{"compound": "Au1 Ge2 Sb1 Te5", "space_group": "P3m1, #156", "system": "+1% equibiaxial strain in (0001)", "method": "PET-OMat-S (machine-learned potential)", "energy relative to the unstrained structure [meV atom⁻¹]": 0.875, "mean in-plane stress (negative in compression) [GPa]": 0.493}
{"compound": "YLaSb2Te2", "space_group": "P4mm", "method": "DFT (PBEsol)", "remark": "doubtful", "D(E) averaged from about 0.2 eV below to about 0.2 eV above EF [states/eV per atom]": 0.163}
{"compound": "Ba1 Mn1 Sb2", "space_group": "I4/mmm, #139", "method": "WC", "atomic volume [Å³/atom]": 29.0, "experiment": "volume 31.22 Å³/atom (diffraction)"}
{"compound": "Al2 O6 Sc1 Y1", "space_group": "P-3m1, #164", "system": "-3% equibiaxial strain in (0001)", "method": "GLLB-SC", "me* [m_0]": 0.47}